At the HSE12 level, ordered Al0.75Ga0.25O (C2) (ε_biax = +2% in the (001) plane) shows a computed bandgap energy of 3.63 eV.
According to HSE06, Ag2HgSiS3Se (Cm) has an electron band mass of 0.19 m_0.
At the r2SCAN level, ScP (scandium phosphide) (P-6m2) (+3% uniaxial strain parallel to [11-20]) shows a volume of 19.9 Å³/atom. As measured, unstrained ScP (Fm-3m) has a volume of 18.74 Å³/atom (diffraction).
At the r2SCAN level, Cs3RhF6 (Fm-3m) shows a formation energy from the elements of -2.62 eV per atom.
According to PBEsol, ordered Cu2ZnSi0.5Ge0.5Se2Te2 (Amm2) has a computed bandgap energy of 0.00 eV.
At the r2SCAN+D3(BJ) level, ordered Hf0.75Zr0.25S1.25Te0.75 (P3m1) (ε_biax = +2.4% in the (0001) plane) shows a total energy per atom referenced to zero strain of 10.12 meV atom⁻¹ and a mean in-plane stress (negative in compression) of 2.762 GPa.
At the PBEsol level, CSi4 (Imm2) (+1.5% biaxial strain in the (001) plane) shows a computed bandgap energy of 0.00 eV. When Si0.8C0.2 (alloy, amorphous) is measured, the band gap is 2.0 eV (film, plasma-deposited from SiH4 and C2H4).
According to r2SCAN, Cs2AgAuSe2 (P-6m2) has a single-crystal elastic constant C44 of 13.75 GPa, a ν_VRH of 0.303, an isotropic aggregate V_P of 2.897 km/s, a transverse sound velocity v_t of the polycrystalline aggregate of 1.541 km/s and a Debye temperature (elastic) of 160.9 K.
At the PBEsol+SOC level, La4SnPTe2 (P2/m) shows a DOS near E_F (about ±0.2 eV) of 0.392 states/eV per atom.
At the B3PW91 level, ferroelectric thiourea (CH4N2S) shows a computed bandgap energy of 4.97 eV.
According to PET-OMat-S (machine-learned potential), CoPtZnO4 (Imma) has a lowest zone-center optical phonon frequency (negative if imaginary) of 122.8 cm^-1.
According to PET-OMat-S (machine-learned potential), USb (uranium antimonide) (P63/mmc) (initial structure: wurtzite) has an energy difference ΔE vs. the rock salt (B1) structure of 437.4 meV atom⁻¹.
At the PBEsol level, B11 TiAg (P4/nmm) (remark: doubtful) shows a mean magnitude of the group velocity on the Fermi surface of 2.431 10⁵ m/s.
At the vdW-DF level, MoPt3 (P63/mmc) shows a DOS near E_F (about ±0.2 eV) of 0.803 states/eV per atom and a total energy with respect to the Pmmn structure of 45.44 meV atom⁻¹.
At the HSE06 level, Sr2Cu2MgO2Se2 (I4/mmm) shows a unit-cell edge length a of 4.068 angstrom, a lattice parameter c of 18.40 angstrom, a ρ_calc of 5.634 g cm⁻³, a mean distance to the closest neighbouring atom of 2.376 angstrom, a shortest Mg nearest-neighbour distance of 2.034 angstrom and a longest Mg bond length in the first coordination shell of 2.034 angstrom.
At the SevenNet-l3i5 (machine-learned potential) level, Ta5WMn4 (P4/mmm) shows a volume of 15.1 Å³/atom.
At the PBEsol level, Cd5SnS5Se (Cm) (lattice fixed to that of Cd5ZnS5Se) shows an electron band mass of 0.42 m_0.
According to r2SCAN, BaNiPb3 (I4mm) has a formation energy from the elements of -0.39 eV per atom.
According to HSE06+D3, C6H10S2 (P21/c) (ε_biax = +0.75% in the (001) plane) has an electron band mass of 0.86 m_0.
At the SevenNet-l3i5 (machine-learned potential) level, Sc2Al3SiGe (P-1) (P-1 site ordering, fraction of unlike pairs = 0%) shows an energy relative to the ordered Cm structure of -2.226 meV atom⁻¹.
At the HSE06 level, NbPSe (P4/nmm) shows a computed bandgap energy of 0.00 eV.
At the HSE06+D3 level, carbon dioxide phase I shows a total energy with respect to the P42/mnm structure of -6.97 meV atom⁻¹.
According to AM05, KNbO3 (potassium niobate) (Pm-3m) (+3% uniaxial strain parallel to [001]) has an optical transition energy (median) of 4.423 eV, a total energy per atom referenced to zero strain of 12.21 meV atom⁻¹ and a uniaxial stress (+ tensile, − compressive) of 9.841 GPa.
According to PBEsol, Sr2ZrRuO6 (I4/m) has a volume of 12.8 Å³/atom.